Calculated properties

formula & space group & case & functional & remark & result & measured \\
\hline
In2SeS & R3m & - & PET-OMAD-S+D3(BJ) (machine-learned potential) & - & arithmetic mean of the Voigt and Reuss shear moduli 18.58 GPa; Hill-averaged Young's modulus 47.42 GPa; elastic modulus C11 74.39 GPa; elastic modulus C12 29.85 GPa; elastic modulus C13 21.94 GPa; elastic modulus C33 39.99 GPa & - \\
LaC2 & I4/mmm & on the lattice of YC2 & DFT (r2SCAN) & without LO-TO splitting & highest phonon wavenumber at q = 0 (without LO–TO splitting) 1786 cm^-1 & - \\
ordered CuIn0.5Ga0.5O2 & C2/m, monoclinic & - & DFT (PBEsol) & - & volume 12.3 A^3/atom & - \\
hcp Y & P6_3/mmc, hexagonal & - & DFT (PBEsol) & - & volume 31.3 A^3/atom & volume = 33.79 Å³/atom (diffraction) \\
spinel Co3S4 & - & (001) plane strained biaxially by +1% & DFT (PBE) & - & D(E) averaged from about 0.4 eV below to about 0.4 eV above E_F 0.683 states/eV per atom; strain energy E_s 1.580 meV atom⁻¹; mean in-plane normal stress in the tension-positive convention 1.899 GPa & - \\
Zn2SeTe & P3m1 & - & MACE-MPA-0 (machine-learned potential) & - & lowest zone-center optical phonon frequency (negative if imaginary) 45.87 cm^-1 & - \\
NiVSi & F-43m, cubic & - & DFT (PBE) & - & volume 13.8 A^3/atom & - \\
AlGa2BN2As2 & P3m1, trigonal & - & DFT (PBE) & - & calculated density 4.929 g cm⁻³; mean nearest-neighbor separation 1.945 Å; unit cell dimension a 3.442 Å; unit-cell parameter c 11.66 Å; avg. 1NN shell distance (B site) 1.580 Å & - \\
ordered Zr0.5Ti0.5Si & Pmc2_1, orthorhombic & - & DFT (PBEsol) & - & volume 16.0 A^3/atom & - \\
Co3NiB2 & Fmm2 & +1.5% uniaxial strain along [010] & vdW-DF-cx & - & total magnetic moment per atom 0.40 μB/atom & - \\
Zn3HgSeSTe2 & P3m1 & - & r2SCAN+D3(BJ) & doubtful: it includes the strain energy of another functional's geometry & heat of formation -0.53 eV per atom & - \\
GaHg2Ni3 & P4/mmm, tetragonal & - & DFT (PBE) & - & bulk modulus B_0 126 GPa & - \\